Computed values

Crystal, Space group, System, measured, Functional, Remark, Result
GeSi5N8, F-43m, -0.8% uniaxial strain along [111], -, r²SCAN, -, lattice parameter along the a axis 7.791 Å; D_calc 4.567 g/cm³; average nearest-neighbor distance ⟨d_NN⟩ 1.826 Å; shortest Ge nearest-neighbour distance 1.833 Å; first-shell Ge bond distance (max.) 1.843 Å; mean lateral strain ε_lat 0.082 %
SrRh₂B₂N, "I4/mmm, tetragonal", -, -, r²SCAN, -, lattice parameter along the a axis 3.851 Å; cell length c 10.15 Å; D_calc 7.260 g/cm³; average nearest-neighbor distance ⟨d_NN⟩ 1.910 Å; shortest Rh nearest-neighbour distance 2.220 Å; first-shell Rh bond distance (max.) 2.220 Å
GaAl4As4Sb, I-4m2, -, -, r²SCAN, -, lattice parameter along the a axis 4.088 Å; cell length c 28.84 Å; D_calc 4.129 g/cm³; average nearest-neighbor distance ⟨d_NN⟩ 2.487 Å
BaYCuSe₃, "Cmcm, orthorhombic", (001)-plane biaxial strain: -2%, -, r²SCAN, -, lattice parameter along the a axis 4.085 Å; b-axis length 13.74 Å; cell length c 10.76 Å; D_calc 5.791 g/cm³; average nearest-neighbor distance ⟨d_NN⟩ 2.648 Å; shortest Se nearest-neighbour distance 2.455 Å
TiMoGeC₃, "P3m1, trigonal", (0001)-plane biaxial strain: -0.8%, -, r²SCAN, -, lattice parameter along the a axis 3.318 Å; cell length c 15.78 Å; D_calc 5.573 g/cm³; average nearest-neighbor distance ⟨d_NN⟩ 1.999 Å; shortest Ge nearest-neighbour distance 1.992 Å; first-shell Ge bond distance (max.) 2.081 Å
Al₃PAs₂, "P3m1, trigonal", (0001)-plane biaxial strain: +0.8%, -, r²SCAN, -, lattice parameter along the a axis 3.997 Å; cell length c 9.676 Å; D_calc 3.248 g/cm³; average nearest-neighbor distance ⟨d_NN⟩ 2.420 Å; shortest As nearest-neighbour distance 2.451 Å; first-shell As bond distance (max.) 2.458 Å
In₄Ga₂P₅As, "P3m1, trigonal", -, -, r²SCAN, -, lattice parameter along the a axis 4.092 Å; cell length c 20.15 Å; D_calc 4.709 g/cm³; average nearest-neighbor distance ⟨d_NN⟩ 2.477 Å
LaSc₂In₃, "P4/mmm, tetragonal", -, -, r²SCAN, -, lattice parameter along the a axis 3.654 Å; cell length c 11.24 Å; D_calc 6.341 g/cm³; average nearest-neighbor distance ⟨d_NN⟩ 3.142 Å
La₃CuSnSe₇, "P6₃, hexagonal", (0001)-plane biaxial strain: -2.4%, "unstrained La3CuSnSe7 (hexagonal, P63): a = 10.721, c = 6.277 Å, density = 6.1208 g/cm³ (calculated from X-ray cell)", r²SCAN, -, lattice parameter along the a axis 10.51 Å; cell length c 6.668 Å; D_calc 5.994 g/cm³; average nearest-neighbor distance ⟨d_NN⟩ 2.574 Å; shortest Sn nearest-neighbour distance 2.521 Å; first-shell Sn bond distance (max.) 2.537 Å
Ti₄IrCu, "P4/mmm, tetragonal", -, -, r²SCAN, -, lattice parameter along the a axis 3.015 Å; cell length c 10.13 Å; D_calc 8.068 g/cm³; average nearest-neighbor distance ⟨d_NN⟩ 2.685 Å
Heusler FeCo2Ge, Fm-3m, +1.6% uniaxial strain along [111], unstrained FeCo2Ge (Fm-3m): a = 5.738 Å, r²SCAN, -, lattice parameter along the a axis 5.719 Å; D_calc 8.748 g/cm³; average nearest-neighbor distance ⟨d_NN⟩ 2.466 Å; shortest Ge nearest-neighbour distance 2.465 Å; first-shell Ge bond distance (max.) 2.510 Å; mean lateral strain ε_lat -0.376 %
Hg₂Zn₂STe₃, "Pm, monoclinic", pressurized to 4 GPa, -, r²SCAN, -, lattice parameter along the a axis 7.275 Å; b-axis length 4.238 Å; cell length c 7.477 Å; D_calc 7.184 g/cm³; average nearest-neighbor distance ⟨d_NN⟩ 2.524 Å; shortest S nearest-neighbour distance 2.357 Å
Y₃Sc₂InN₆, "C2/m, monoclinic", uniaxial strain ∥ [010]: +3.6%, -, r²SCAN, -, lattice parameter along the a axis 10.49 Å; b-axis length 4.933 Å; cell length c 6.632 Å; D_calc 5.665 g/cm³; average nearest-neighbor distance ⟨d_NN⟩ 2.285 Å; shortest Sc nearest-neighbour distance 2.219 Å
V₂In₂N, "R-3m, rhombohedral", -, -, r²SCAN, doubtful: two programs disagree under PBEsol, lattice parameter along the a axis 3.158 Å; cell length c 27.30 Å
MgZrRuRh, P4mm, -, -, r²SCAN, -, lattice parameter along the a axis 3.216 Å; cell length c 6.256 Å; D_calc 8.199 g/cm³; average nearest-neighbor distance ⟨d_NN⟩ 2.739 Å
Al2PSb, Pmc21, -, -, r²SCAN, -, lattice parameter along the a axis 4.102 Å; b-axis length 7.115 Å; cell length c 6.753 Å; D_calc 3.483 g/cm³; average nearest-neighbor distance ⟨d_NN⟩ 2.453 Å; shortest P nearest-neighbour distance 2.382 Å
L12 TiCo₃, -, -, a = 3.613 Å (cubic), r²SCAN, doubtful, lattice parameter along the a axis 3.586 Å; D_calc 8.089 g/cm³; average nearest-neighbor distance ⟨d_NN⟩ 2.536 Å; shortest Co nearest-neighbour distance 2.536 Å; first-shell Co bond distance (max.) 2.536 Å
Cu₂Co₂PtNi, "P4/mmm, tetragonal", -, -, r²SCAN, -, lattice parameter along the a axis 2.598 Å; cell length c 10.60 Å; D_calc 11.58 g/cm³; average nearest-neighbor distance ⟨d_NN⟩ 2.511 Å; average nearest-neighbor distance around Ni (CN = 12) 2.511 Å
Pb₃Sn₃S₄Se₂, "P3m1, trigonal", uniaxial strain ∥ [0001]: -1%, -, r²SCAN, doubtful: the cell may not be fully relaxed, lattice parameter along the a axis 4.208 Å
PdIn, "P2₁3, cubic", -, -, r²SCAN, -, lattice parameter along the a axis 5.228 Å; D_calc 10.28 g/cm³; average nearest-neighbor distance ⟨d_NN⟩ 2.754 Å; minimum distance from Pd to any other atom 2.754 Å
B-type Sc2O3, C2/m, +0.75% uniaxial strain along [001], "unstrained Sc2O3 (monoclinic, C2/m): density = 4.163 g/cm³", r²SCAN, -, lattice parameter along the a axis 13.21 Å; b-axis length 3.190 Å; cell length c 8.056 Å; D_calc 4.121 g/cm³; average nearest-neighbor distance ⟨d_NN⟩ 2.072 Å; shortest O nearest-neighbour distance 2.036 Å
Na₂CdOTe, "P4/mmm, tetragonal", -, -, r²SCAN, -, lattice parameter along the a axis 4.642 Å; D_calc 5.183 g/cm³; average nearest-neighbor distance ⟨d_NN⟩ 2.472 Å
AgCu₈, "I4/mmm, tetragonal", -, -, r²SCAN, -, lattice parameter along the a axis 2.644 Å; cell length c 31.21 Å; D_calc 9.378 g/cm³; average nearest-neighbor distance ⟨d_NN⟩ 2.515 Å; shortest Ag nearest-neighbour distance 2.644 Å; first-shell Ag bond distance (max.) 2.737 Å
Ca₂InGaN₂, "P4mm, tetragonal", pressurized to 3 GPa, -, r²SCAN, -, lattice parameter along the a axis 3.564 Å; cell length c 7.770 Å; D_calc 4.925 g/cm³; average nearest-neighbor distance ⟨d_NN⟩ 2.087 Å
InAlSb₂, "P3m1, trigonal", (11-20)-plane biaxial strain: +3%, -, r²SCAN, -, lattice parameter along the a axis 4.570 Å; cell length c 7.624 Å; D_calc 4.753 g/cm³; average nearest-neighbor distance ⟨d_NN⟩ 2.760 Å; shortest Sb nearest-neighbour distance 2.738 Å; first-shell Sb bond distance (max.) 2.906 Å
LiVF₆, "Fm-3m, cubic", -, -, r²SCAN, -, lattice parameter along the a axis 7.566 Å; D_calc 2.636 g/cm³; average nearest-neighbor distance ⟨d_NN⟩ 1.807 Å
InAl2N3, I-4m2, -, -, r²SCAN, -, lattice parameter along the a axis 3.227 Å; cell length c 13.78 Å; D_calc 4.878 g/cm³; average nearest-neighbor distance ⟨d_NN⟩ 1.945 Å; shortest In nearest-neighbour distance 2.135 Å; first-shell In bond distance (max.) 2.135 Å
β-Nb2N, P-31m, -, "a = 5.267, c = 4.987 Å; Nb2N (phase not stated): density = 8.31 g/cm³ (X-ray)", r²SCAN, -, lattice parameter along the a axis 5.300 Å; cell length c 4.982 Å; D_calc 8.213 g/cm³; average nearest-neighbor distance ⟨d_NN⟩ 2.160 Å; average nearest-neighbor distance around N (CN = 6) 2.163 Å
Nb₃MoRu₂, "Cmmm, orthorhombic", (001)-plane biaxial strain: +0.75%, -, r²SCAN, -, lattice parameter along the a axis 4.518 Å; b-axis length 13.58 Å; cell length c 3.163 Å; D_calc 9.871 g/cm³; average nearest-neighbor distance ⟨d_NN⟩ 2.744 Å; shortest Nb nearest-neighbour distance 2.730 Å
NiCuAg₃, "Cm, monoclinic", pressurized to 16 GPa, -, r²SCAN, -, lattice parameter along the a axis 8.308 Å; b-axis length 3.794 Å; cell length c 5.827 Å; D_calc 11.08 g/cm³; average nearest-neighbor distance ⟨d_NN⟩ 2.594 Å; shortest Ni nearest-neighbour distance 2.587 Å
Ca5NbO6, C2/m, -, -, GGA-PBEsol, -, lattice parameter along the a axis 5.724 Å; b-axis length 9.901 Å; cell length c 5.720 Å; D_calc 4.232 g/cm³; average nearest-neighbor distance ⟨d_NN⟩ 2.272 Å; angle between the a and c axes of the conventional cell 109.5 degrees
wurtsalt ZnZrN₂, -, pressurized to 10 GPa, -, r²SCAN, -, lattice parameter along the a axis 3.233 Å; cell length c 5.192 Å; D_calc 6.524 g/cm³; average nearest-neighbor distance ⟨d_NN⟩ 2.003 Å; shortest N nearest-neighbour distance 1.903 Å; first-shell N bond distance (max.) 2.304 Å